First-principles data

formula & symmetry & system & functional & remark & result & expt. \\
\hline
ZnTe & F$\bar{4}$3m & ε$_{biax}$ = +1.6% in the (001) plane & SevenNet-l3i5 (machine-learned potential) & without LO-TO splitting & highest zone-center phonon 165 cm⁻¹ & unstrained ZnTe (zinc blende, F-43m): highest zone-centre phonon 177 cm⁻¹ (single crystal, 300 K, off-resonance Raman) \\
β-LiAl & - & ε$_{biax}$ = -1% in the (001) plane & DFT (PBEsol) & - & volume 15.6 Å³ per atom & - \\
zinc-blende CdTe & - & - & HSEsol & - & computed band gap 1.43 eV & band gap 1.45 eV (bulk) \\
HfTaVC$_2$ & R3m & - & PET-OMAD-S (machine-learned potential) & - & lowest optical phonon at the zone centre (negative if imaginary) 99.07 cm⁻¹ & - \\
ScInN2 & R3m & +1.6% biaxial strain in the (0001) plane, other dimensions held & DFT (PBEsol) & - & computed smallest direct gap 1.268 eV & - \\
WSi & Pm$\bar{3}$m & - & DFT (PBEsol) & - & volume 13.9 Å³ per atom & - \\
ZrTaCu$_2$ & P$\bar{6}$m2 & - & EAM (force field) & doubtful: it relaxed to a cell whose proportions differ from the given one's by over 8%; without LO-TO splitting & highest zone-center phonon 256 cm⁻¹ & - \\
HfSiC$_2$ & P3m1 & - & PET-OMAD-S (machine-learned potential) & - & formation energy -0.03 eV per atom & - \\
InTe & Fm-3m & at 6 GPa & DFT (PBEsol) & - & lattice constant a 5.966 Å; density 7.582 g/cm³; mean distance to the nearest neighbour 2.983 Å; shortest distance from In to its first shell of neighbours 2.983 Å; longest distance from In to its first shell of neighbours 2.983 Å; change in volume -9.122 % & InTe (Fm-3m) at ambient pressure: a = 6.177 Å (298 K); InTe (I4/mcm) at ambient pressure: density 6.29 g/cm³ (298 K) \\
Ca2ZnN2 & I4/mmm & - & TPSS & - & volume 16.2 Å³ per atom & volume 16.26 Å³/atom (diffraction) \\
YCu & Pm-3m & - & DFT (PBEsol) & - & lattice constant a 3.428 Å; density 6.287 g/cm³; mean distance to the nearest neighbour 2.968 Å & a = 3.477 Å (CsCl type) \\
AlB2-type HfB2 & P6/mmm & at 5 GPa & DFT (PBEsol) & without LO-TO splitting & highest zone-center phonon 841 cm⁻¹ & - \\
cubic SrF2 & Fm-3m & -2.4% biaxial strain in the (001) plane, other dimensions held & DFT-LDA & - & lowest optical phonon at the zone centre (negative if imaginary) 272.1 cm⁻¹ & - \\
ZrTaSi$_2$ & R$\bar{3}$m & - & r2SCAN meta-GGA & without LO-TO splitting & highest zone-center phonon 373 cm⁻¹ & - \\
antifluorite Mg$_2$Ge & - & - & GW (G₀W₀@PBE) & - & computed smallest direct gap 1.784 eV & smallest direct gap 1.64 eV (antifluorite, E0 transition at k = 0, tentative assignment, electroreflectance) \\
In$_2$ScN$_3$ & P$\bar{3}$m1 & - & DFT (PBEsol) & - & electron effective mass 0.16 electron masses & - \\
PtCuAl2 & P-6m2 & - & DFT-LDA & without LO-TO splitting & highest zone-center phonon 350 cm⁻¹ & - \\
TaMo3 & P4/mmm & - & DFT (PBEsol) & doubtful & density of states within about 0.2 eV of the Fermi level 0.512 states/eV per atom & - \\
β-NiAl & - & - & DFT (PBEsol) & - & bulk modulus 173 GPa & bulk modulus 166 GPa \\
TiNi$_2$Sn & Fm$\bar{3}$m & pressurized to 4 GPa & PET-OMAD-S (machine-learned potential) & - & bulk modulus 178 GPa & - \\
RuSi & P2$_1$3 & constrained to the FeSi lattice & HSE06 hybrid DFT & doubtful: the step to a band edge, which was taken from another method's bands, may not hold here & computed band gap 0.47 eV & - \\
GaAlN$_2$ & R3m & - & HSE06@PBE & - & computed band gap 4.03 eV & - \\
B2 CaPd & - & - & DFT (PBE) & - & volume 22.2 Å³ per atom & - \\
MgHgSe$_2$ & R3m & - & PET-OMAD-S (machine-learned potential) & - & shear modulus (Hill average) 12.63 GPa; Young's modulus (Hill average) 34.80 GPa; elastic constant C11 70.16 GPa; elastic constant C12 40.31 GPa; elastic constant C13 34.25 GPa; elastic constant C33 68.38 GPa & - \\